Simulation summary

Crystal, Space group, Case, Method, Result, measured
GaZnPS, R3m, -, "HSE06 with spin-orbit coupling where it matters, over all directions", electron effective mass 0.39 electron masses, -
Sc4TiO8, Amm2, -, DFT-LDA, calculated least direct gap 3.41 eV, -
MgScB4, P6/mmm, spin-orbit: if heavy, "phonons alone in r²SCAN, at 300 K", "phonon-limited resistivity at 300 K 10.95 μΩ cm; mean free path of electrons at 300 K in r2SCAN, with any correction for spin-orbit coupling 16.2 nm", -
W2VSi6, I4/mmm, -, r²SCAN, bulk modulus 218 GPa, -
2H-WTe2, P63/mmc, -, G0W0 with spin-orbit coupling, calculated band gap 1.06 eV, "WTe2 (1T', 6-layer polytype): band gap = 0.06 eV (quantum spin Hall monolayer on bilayer graphene/6H-SiC, ARPES)"
spinel Rh2MnO4, -, "double counting: following, bands: pbesol, kelvin: 600, wavelength: 633", PBEsol+DMFT at 600 K with no U on the anions, gap of the paramagnet in DMFT's optics 1.6 eV; reflectance at 633 nm by DMFT 29 %; absorption coefficient at 633 nm by DMFT 8.8 per μm; photon energy at which an insulator's absorption reaches 5 per μm by DMFT 1.8 eV; solar absorptance of an insulator's 200 nm film by DMFT 47 %, -
OsRuRe14, Amm2, -, r²SCAN, bulk modulus 389 GPa, -
Ga2O3, C2/c, -, r²SCAN, calculated band gap 2.62 eV, "Ga2O3 (beta (monoclinic), C2/m): band gap = 4.7 eV (XPS O 1s energy loss)"
IrPt2O6, P42/mnm, -, r²SCAN, largest atomic moment 0.39 μB; magnetisation 0.00 T; size of the spin polarisation at Fermi level 0.00 %; lead of parallel spins over the best other order -15 meV per magnetic atom, -
In2SeS2, I41md, -, "AMSET without the carriers' screening of phonons (r²SCAN's bands fitted to HSE06's, with spin-orbit coupling)", mobility of holes at 900 K by AMSET 0.0 cm²/(V s); peak power factor with holes at 900 K by AMSET 1.1 μW/(cm K²); Seebeck coefficient with 10¹⁹ holes per cm³ at 900 K by AMSET 575 μV/K; peak figure of merit with holes at 900 K for an assumed lattice 0.09; mobility of holes at 900 K by AMSET along the second-best axis 0.0 cm²/(V s); rate at which polar phonons scatter holes in the pure crystal at 900 K 846.2 per ps, -
SnTi3O8, Immm, -, r²SCAN, electron effective mass 1.05 electron masses, -
RhIrSe3, R32, -, r²SCAN+rVV10, bulk modulus 144 GPa, -
Cs3Ga2As3O12, Cmc21, -, r²SCAN, volume 19.0 Å³ per atom, -
DyZnGa, P63/mmc, -, r²SCAN, bulk modulus 82 GPa, -
Os7Cr2C, P-6m2, -, r²SCAN, bulk modulus 345 GPa, -
CaNb2O4, Pbcm, -, r²SCAN, bulk modulus 160 GPa, -